First-principles data

crystal & symmetry & case & method & remark & result & measured \\
\hline
Li3Al2GaO6 & C2/m, monoclinic & (010) facet, 12.8 Å film & HSE06@PBE & - & ionisation energy 7.29 eV & - \\
cadmium chloride (CdCl2) & - & nanosheet & PBE+D3(BJ) & - & ionisation energy 7.99 eV & - \\
ditantalum boride (Ta2B) & Pbcn, orthorhombic & - & GGA-PBEsol & - & cell length a 5.101 Å; cell length b 6.082 Å; cell parameter along the c axis 5.625 Å; density ρ 14.19 g/cm³; mean distance to the closest neighbouring atom 2.214 Å; shortest interatomic distance d_min 2.214 Å & Ta2B (tetragonal, I4/mcm): density 15.21 g/cm³ (theoretical density from lattice) \\
AlWRu & P3m1, trigonal & neutral Al vacancy, 27-atom cell & r²SCAN & - & average outward displacement of the defect's nearest neighbors 0.013 Å; maximum host-atom displacement Δr_max 0.063 Å & - \\
TaWSe2Te2 & P-6m2 & Nb substituting for W, 1 in 4 & rev-vdW-DF2 & - & substitution energy E_sub -1.04 eV & - \\
AuAl & Pnma, orthorhombic & (001) facet, 12.5 Å film & LDA & - & work function Φ 4.54 eV & - \\
Al4SnSiO10 & Amm2 & - & rigid-ion Morse (force field) & doubtful: it relaxed to a cell whose proportions differ from the given one's by over 8% & Debye temperature from elastic constants 647.3 K & - \\
HfMoO5 & Cm, monoclinic & (010) facet, 3.8 Å film & GGA-PBEsol & - & surface energy γ 0.41 J/m2 & - \\
AgAuCuSn & P3m1, trigonal & - & GGA-PBEsol & - & cell length a 4.171 Å; cell parameter along the c axis 5.068 Å; density ρ 10.59 g/cm³; mean distance to the closest neighbouring atom 2.572 Å; shortest interatomic distance d_min 2.514 Å & - \\
HfWO5 & Pmc21, orthorhombic & - & HSE06@PBE & - & calculated widest band gap in the vicinity of the Fermi level 3.933 eV; calculated energy gap between occupied and unoccupied states 3.933 eV & - \\
Cs2LiGaCl6 & P4/mmm, tetragonal & - & GGA-PBEsol & - & cell length a 5.010 Å; cell parameter along the c axis 10.38 Å; density ρ 3.540 g/cm³; mean distance to the closest neighbouring atom 2.600 Å; average distance from Ga to its 6 nearest neighbors 2.408 Å & - \\
lead iron tantalate (Pb2FeTaO6) & P4/mmm, tetragonal & - & AM05 & not the ground state & average DOS within approximately ±0.4 eV of the Fermi level 0.269 states/eV per atom; spin polarization near the Fermi level -42.86 %; largest atomic spin magnetic moment 3.201 μB & Pb2FeTaO6 (alloy, R3m): ordered moment 3.08 μB (for Fe, 10 K, neutron powder diffraction) \\